Computed values

Au3Mg2Zn (R-3m, No. 166) was studied in MACE-MPA-0 (machine-learned potential), where its enthalpy of formation equals -0.4 eV per atom. CGe8Si (Imm2, No. 44) (shear strain of +2.25% between the [100] and [010] directions) was studied in r²SCAN+rVV10, where its calculated band gap equals 0.0 eV. Within r²SCAN, an ultrathin sheet of ordered W0.25Mo0.75O3 (-1% in-plane biaxial strain) is found to have a mean distance to the closest neighbouring atom of 1.765 Å, a vertical distance between the top and bottom atoms of 6.401 Å, a minimum first-shell distance around Mo of 1.666 Å and a longest Mo–X distance (X = first-shell neighbor) of 2.081 Å. Y3Sc2Al3N8 (Cm) was studied in PBEsol, where its lattice parameter a equals 20.78 Å, its length of lattice vector b equals 3.173 Å, its c-axis length equals 5.540 Å, its mass density equals 5.025 g/cc, its mean distance to the closest neighbouring atom equals 2.177 Å and its conventional unit-cell parameter β equals 96.06 deg. ErHf2Zr (Pmm2, No. 25) was studied in PBEsol, where its mean atomic volume equals 23 Å³ per atom. MgZn5O6 (P3m1) was studied in rigid-ion Morse (force field), where its B_0 equals 145 GPa. Hf2S7SeSn2 (P1, No. 1) was studied in PBE (remark: doubtful: the gap is so narrow that the bands may be inverted), where its hole effective mass (harmonic mean over directions) equals 0.469 mₑ. Within PBEsol, BiLi3 (P63/mmc, No. 194) is found to have a mean atomic volume of 21 Å³ per atom. Experiment gives unstrained SrTiO3 (cubic perovskite, Pm-3m) a highest zone-centre phonon of 546.1 cm⁻¹ (single crystal, 300 K, FTIR reflectivity). tetragonal SrTiO3 (I4/mcm) (-3% biaxial strain in the (001) plane) was studied in LDA (remark: without LO-TO splitting), where its top zone-centre optical mode equals 891 cm⁻¹. Within PBE+D3(BJ), MoNbS3Se (P3m1, No. 156) (under biaxial strain of +1.2% in the (0001) plane) is found to have a mean atomic volume of 19 Å³ per atom. Within PBE, HfO6Sr2Ti (P4/mmm, No. 123) (remark: doubtful) is found to have a hole effective mass (harmonic mean over directions) of 1.283 mₑ. CaO6PbTi2 (Pmm2, No. 25) was studied in PBE+U (remark: doubtful: it relaxed to a cell whose proportions differ from the given one's by over 8%), where its mean atomic volume equals 13 Å³ per atom. Experimentally, Ti0.5Si0.5O2 (alloy) has a static permittivity of 23 (sol-gel film calcined at 600 C, 0.5 kHz to 13 MHz, approximate). Within PBE, O4SiTi (F-43m, No. 216) (under biaxial strain of +0.75% in the (001) plane) is found to have a static dielectric constant κ of 5. Hg2S7SeZn6 (P3m1, No. 156) (under biaxial strain of +1% in the (11-20) plane) was studied in PBE, where its calculated smallest direct gap equals 0.697 eV. As measured, Si0.5Ge0.5 (diamond-type random alloy, Fd-3m) has a highest zone-centre phonon of 490 cm⁻¹ (film, 300 K, Raman scattering). zinc-blende Si0.5Ge0.5 (F-43m, No. 216) (under biaxial strain of -0.75% in the (001) plane) was studied in GFN1-xTB (tight binding) (remark: without LO-TO splitting), where its top zone-centre optical mode equals 338 cm⁻¹. A sheet of TaTeSe (on the lattice of MoTeSe) was studied in HSE06 (remark: doubtful: this k-mesh is coarse for a metal), where its work function equals 5.0 eV.